Simulation summary

Q: What does HSE06+D3(BJ) give for SnSe2 [P63/mmc]?
A: The DOS near EF (about ±0.2 eV) is 0.294 states/eV per atom.

Task: estimate the vdW-DF-cx result for Pt₇Ni₂ [P3̄1m] (at 2.5 GPa).
Answer: total magnetic moment per atom 0.36 μB per atom

Q: What does DFT-HSE06 give for PbZn3Se4 [R3m]?
A: The V/N is 26.5 Å³ per atom.

Task: estimate the DFT-PBEsol result for ScAl2GaN4 [Pmm2].
Answer: total (electronic + ionic) dielectric constant 10.4

Task: estimate the r2SCAN+D3(BJ) result for MgZn2In2O6 [R3m].
Answer: direction-averaged optical dielectric constant 4.072 and directionally averaged long-wavelength refractive index 2.018

Task: estimate the DFT-r2SCAN result for LaCo [Cmcm].
Answer: V/N 23.3 Å³ per atom

Task: estimate the DFT-r2SCAN result for KBiSTe [R3m] (remark: doubtful).
Answer: harmonic mean of the directional hole effective masses 2.178 m_e

Task: estimate the PET-OMAD-S (machine-learned potential) result for IrSnTe4 [C2/m] (+3% uniaxial strain along [001]).
Answer: V/N 26.9 Å³ per atom

Task: estimate the DFT-r2SCAN result for KTaN₂ [I4̄2d] (remark: doubtful).
Answer: average electron effective mass 0.63 m_e

Task: estimate the LAK result for Hf₂MoRu [P4/mmm] (remark: doubtful: it includes the strain energy of another functional's geometry).
Answer: E_form -0.39 eV/atom

Q: What does MACE-MPA-0 (machine-learned potential) give for HfTiAg [P4/nmm]?
A: The stiffness matrix element C44 is 51.79 GPa, the νH is 0.349, the vL (polycrystal) is 3.997 km s⁻¹, the S-wave velocity of the polycrystalline material is 1.923 km s⁻¹ and the ΘD (elastic) is 241.9 K.

Q: What does DFT (LDA) give for Sn₂AsSe [R3̄m] (lattice parameters set to Sn₂AsTe values)?
A: The DOS near EF (about ±0.2 eV) is 0.632 states/eV per atom and the mean Fermi speed is 6.246 10⁵ m/s.

Task: estimate the B1WC result for Mg2Al2Se3Te2 [P-3m1].
Answer: computed lowest direct bandgap 2.983 eV

Task: estimate the DFT-r2SCAN result for AuCu2SbS4 [I-42m] (-2% uniaxial strain along [001]).
Answer: a-axis length 5.573 Å, c 10.60 Å, density 5.792 g/cm³, avg. NN distance rNN 2.336 Å, d_min(Au–first shell) 2.494 Å and longest Au–X distance (X = first-shell neighbor) 2.494 Å

Q: What does DFT-r2SCAN give for Sc₂Zr₂CoNiZn₂ [I4mm] (at 4 GPa)?
A: The lowest zone-center optical phonon frequency (negative if imaginary) is 86.69 1/cm.

Task: estimate the DFT-r2SCAN result for Ca3Cd2Cu2As4 [P-3m1] (-2.25% biaxial strain in the (11-20) plane).
Answer: V/N 21.0 Å³ per atom

Q: What does MGGAC give for Lu₃HfPd₄ [Cm]?
A: The DOS near EF (about ±0.2 eV) is 0.546 states/eV per atom.

Task: estimate the OFR2 result for PbAl₂SnO₆ [Amm2].
Answer: V/N 11.3 Å³ per atom

Q: What does DFT-r2SCAN give for Ga₄AlP₂As₃ [R3m] (remark: without LO-TO splitting)?
A: The highest Γ-point phonon frequency is 418 1/cm.

Q: What does SevenNet-0 (machine-learned potential) give for NiIn₂ [P4/mmm]?
A: The bulk elastic modulus is 88 GPa.

Task: estimate the HSE06+D3 result for InSiS₃ [P3̄1m] ((0001) biaxial strain, ε = -0.5%) (remark: without LO-TO splitting).
Answer: highest Γ-point phonon frequency 607 1/cm

Q: What does DFT-PBEsol give for magnesium peroxide [Pa3̄] ((001) biaxial strain, ε = -3%)?
A: The V/N is 9.1 Å³ per atom.

Q: What does SG4 give for Ti₃SiC [Pm3̄m] (lattice parameters set to Ti₃GaC values) (remark: without LO-TO splitting)?
A: The highest Γ-point phonon frequency is 699 1/cm.

Q: What does DFT-PBEsol give for BeZn₃S₄ [P4̄m2]?
A: The lowest zone-center optical phonon frequency (negative if imaginary) is 80.59 1/cm, the direction-averaged optical dielectric constant is 5.918, the directionally averaged long-wavelength refractive index is 2.433 and the signed birefringence (nε − nω) is 0.016.

In the lab, KCoO2 (P4/nmm) shows a = 3.811, c = 7.908 Å (powder diffraction) and a density of 3.65 g/cm³ (tetragonal, powder, directly measured, not X-ray density).
Q: What does DFT-HSE06 give for KCoO₂ [P4/nmm] (remark: not the ground state)?
A: The a-axis length is 3.806 Å, the c is 8.003 Å, the density is 3.725 g/cm³, the avg. NN distance rNN is 2.047 Å, the d_min(O–first shell) is 1.720 Å and the longest O–X distance (X = first-shell neighbor) is 2.041 Å.

Task: estimate the HSE06+D3(BJ) result for ZrSHCl [R3m] (-1.2% strain applied along the [11̄00] axis) (remark: without LO-TO splitting).
Answer: highest Γ-point phonon frequency 1468 1/cm

Task: estimate the DFT (LDA) result for Ti2NbGe2Si4 [C222].
Answer: DOS near EF (about ±0.2 eV) 0.321 states/eV per atom

Q: What does DFT-PBEsol give for SnGe₅C₂ [R3m] ((0001) biaxial strain, ε = +0.75%)?
A: The lowest zone-center optical phonon frequency (negative if imaginary) is 48.36 1/cm.

Task: estimate the DFT (LDA) result for Al2MoVN4 [P3m1].
Answer: DOS near EF (about ±0.2 eV) 0.303 states/eV per atom

Task: estimate the DFT-PBEsol result for HfAlB₄ [P6/mmm] ((2+2) SL).
Answer: V/N 9.1 Å³ per atom

Q: What does PBEsol+D3(BJ) give for Li₃BrICl [Cc] (remark: doubtful: it includes the strain energy of another functional's geometry)?
A: The enthalpy of mixing ΔH_mix from the Imm2 end members Li₃BrI₂ and Li₃BrCl₂ is 4.596 meV/atom.

Task: estimate the PET-OMat-S (machine-learned potential) result for B₇N₄As₃ [I4̄m2] (remark: without LO-TO splitting).
Answer: highest Γ-point phonon frequency 959 1/cm